Simulation summary

At the r²SCAN level, TaNb2VO10 (Pm) (at 4.5 GPa) shows a calculated band gap of 1.28 eV. According to r²SCAN, ordered LaAl1.5In0.5 (Pmm2, no. 25) (-2% biaxial strain in the (001) plane) has a calculated band gap of 0.00 eV. At the HSE06@PBE level, Li2PbO2 (P212121) shows a calculated band gap of 2.89 eV. According to HSE06@PBE, the magnesium yttrium gallium oxide MgYGaO4 (I4mm, no. 107) has a calculated band gap of 4.59 eV. According to PBE+D3+U, intermetallic TmAu (Pm-3m, no. 221) (on the lattice of TmHg) has a calculated band gap of 0.00 eV. Experimentally, AlP (F-43m) has a band gap of 2.45 eV (zincblende, 298 K, indirect). At the HSE06 level, zinc blende AlP shows a calculated band gap of 2.32 eV. Experimentally, unstrained AgBiSe2 (P-3m1) has a band gap of 0.6 eV (at an unstated temperature). At the PBE level, rhombohedral AgBiSe2 (R-3m) (+2.4% biaxial strain in the (11-20) plane) shows a calculated band gap of 0.18 eV. At the HSE06@PBE level, Mg2AsBr (R-3m, no. 166) shows a calculated band gap of 1.42 eV. At the WC level, the yttrium scandium vanadium oxide YScV2O6 (P-3m1, no. 164) (spins ferromagnetic) shows a calculated band gap of 0.00 eV. At the HSE06@PBE level, the indium gallium aluminum nitride In2GaAlN4 (P3m1, no. 156) (P3m1 order with 40% unlike pairs) shows a calculated band gap of 1.70 eV. According to rev-vdW-DF2, Al2In2N3Sb (P3m1, no. 156) (at 2 GPa) has a calculated band gap of 0.00 eV. At the PBE level, InBP2 (R3m, no. 160) (-1% biaxial strain in the (0001) plane) shows a calculated band gap of 0.00 eV. Experimentally, TlCl (CsCl structure, Pm-3m) has a band gap of 3.25 eV (4.2 K, indirect, X6+ to R6-). According to HSE03, the thallium chloride TlCl (Fm-3m, no. 225) has a calculated band gap of 3.13 eV. According to HSE06@PBE, the lead tin oxide PbSnO2 (P4mm, no. 99) has a calculated band gap of 1.23 eV. According to HSE06@PBE, InY2AlN4 (P3m1) (-1% biaxial strain in the (0001) plane) has a calculated band gap of 2.13 eV. According to HSE06@PBE, MgLa2S4 (Fd-3m) (at 4.5 GPa) has a calculated band gap of 2.45 eV.